DFT results

Q: What does DFT-r2SCAN give for Mo2TiS5Se (Cm, No. 8)?
A: The calculated energy gap is 0.0 eV.

Task: estimate the DFT-HSE06 result for Zn6TiO8 (Fm-3m, No. 225) (+1.5% uniaxial strain along [111], other dimensions held).
Answer: calculated energy gap 3.2 eV

Task: estimate the HISS result for scheelite HfGeO4.
Answer: calculated energy gap 7.4 eV

Task: estimate the B3LYP result for tetradymite Bi2Te2S (+3.6% shear strain between [11-20] and [0001]).
Answer: calculated energy gap 1.1 eV
Measurements on unstrained Bi2Te2S (R-3m) find a band gap of 0.22 eV (polycrystal, from the Seebeck coefficient against temperature).

Task: estimate the HSEsol result for Ti2MoAl (P4_2/mmc, No. 131).
Answer: calculated energy gap 0.0 eV

Task: estimate the DFT-PBEsol result for NbVPt2 (P4/mmm, No. 123).
Answer: calculated energy gap 0.0 eV

Task: estimate the DFT-HSE06 result for BaCaY4O8 (F-43m).
Answer: calculated energy gap 5.3 eV

Q: What does HISS give for SiO2 (P21) (at 16 GPa)?
A: The calculated energy gap is 9.1 eV.
In experiments on SiO2 (amorphous, fused silica) at ambient pressure, the band gap is 9.0 eV (298 K).

Task: estimate the HISS result for Zr2CoNi (P2_1/m, No. 11).
Answer: calculated energy gap 0.0 eV

Task: estimate the HISS result for Ta2VMo2 (R-3m, No. 166).
Answer: calculated energy gap 0.0 eV

Task: estimate the MN15-L result for Zr3Te2S2Se2 (Cm, No. 8).
Answer: calculated energy gap 0.0 eV

Q: What does DFT-PBEsol give for BaCaAg2Sn2 (Imm2) (-2.25% biaxial strain in the (100) plane, other dimensions held)?
A: The calculated energy gap is 0.0 eV.